{"compound": "CuBiBr4", "space_group": "Cmmm", "method": "rVV10+U", "theoretical smallest valence-to-conduction band gap at the same k-point [eV]": 1.498}
{"compound": "WAs2O7", "space_group": "P21/c", "method": "HSE06@PBE", "theoretical smallest valence-to-conduction band gap at the same k-point [eV]": 4.219}
{"compound": "Hf2ZrSnO8", "space_group": "P-42m", "method": "mBJ", "theoretical smallest valence-to-conduction band gap at the same k-point [eV]": 5.206}
{"compound": "Y₂OTe₂", "space_group": "P6̄m2", "system": "+1% uniaxial strain along [0001]", "method": "PBE", "theoretical smallest valence-to-conduction band gap at the same k-point [eV]": 0.808}
{"compound": "MoSSe", "space_group": "P-6m2", "system": "at 1 GPa", "method": "GW (G0W0@PBE)", "theoretical smallest valence-to-conduction band gap at the same k-point [eV]": 1.411}
{"compound": "rock-salt LiCl", "space_group": "Fm-3m", "method": "GW (G0W0@PBE)", "theoretical smallest valence-to-conduction band gap at the same k-point [eV]": 9.014, "experimental value": "band gap 9.4 eV"}
{"compound": "α-AlLiO₂", "space_group": "R3̄m", "system": "at 12 GPa", "method": "PBE+D3", "theoretical smallest valence-to-conduction band gap at the same k-point [eV]": 7.182}
{"compound": "SrGeO₃", "space_group": "R32", "method": "HSE03", "theoretical smallest valence-to-conduction band gap at the same k-point [eV]": 2.838, "experimental value": "SrGeO3 (cubic perovskite, Pm-3m): smallest direct gap 3.5 eV"}
{"compound": "ordered Ba₀.₅Sr₀.₅TiO₃", "space_group": "R3m", "system": "+2% biaxial strain in the (0001) plane, other dimensions held", "method": "RPBE", "theoretical smallest valence-to-conduction band gap at the same k-point [eV]": 2.288, "experimental value": "Ba0.5Sr0.5TiO3 (alloy, Pm-3m): smallest direct gap 3.96 eV (film, optical transmittance)"}
{"compound": "ordered Ga₀.₅Al₀.₅As", "space_group": "P3m1", "method": "GW (G0W0@PBE)", "theoretical smallest valence-to-conduction band gap at the same k-point [eV]": 1.488}
{"compound": "ScAsSe₂Te", "system": "ultrathin sheet", "method": "PBE", "theoretical smallest valence-to-conduction band gap at the same k-point [eV]": 1.263}
{"compound": "TaLaO₄", "space_group": "I4̄m2", "system": "-0.5% uniaxial strain along [110]", "method": "HSE06@PBE", "theoretical smallest valence-to-conduction band gap at the same k-point [eV]": 4.815}
{"compound": "ordered CdSn₀.₅Si₀.₅N₂", "space_group": "Pc", "system": "+4.5% shear strain between [010] and [001]", "method": "HSE06@PBE", "theoretical smallest valence-to-conduction band gap at the same k-point [eV]": 1.553}
{"compound": "orthorhombic NbKO₃", "system": "started as Amm2", "method": "PBE", "theoretical smallest valence-to-conduction band gap at the same k-point [eV]": 2.950}
{"compound": "CaSeO₄", "space_group": "I4₁/a", "method": "HSE06@PBE", "theoretical smallest valence-to-conduction band gap at the same k-point [eV]": 5.656}
{"compound": "PtCs₂", "space_group": "P6₃/mmc", "method": "rSCAN", "theoretical smallest valence-to-conduction band gap at the same k-point [eV]": 2.079}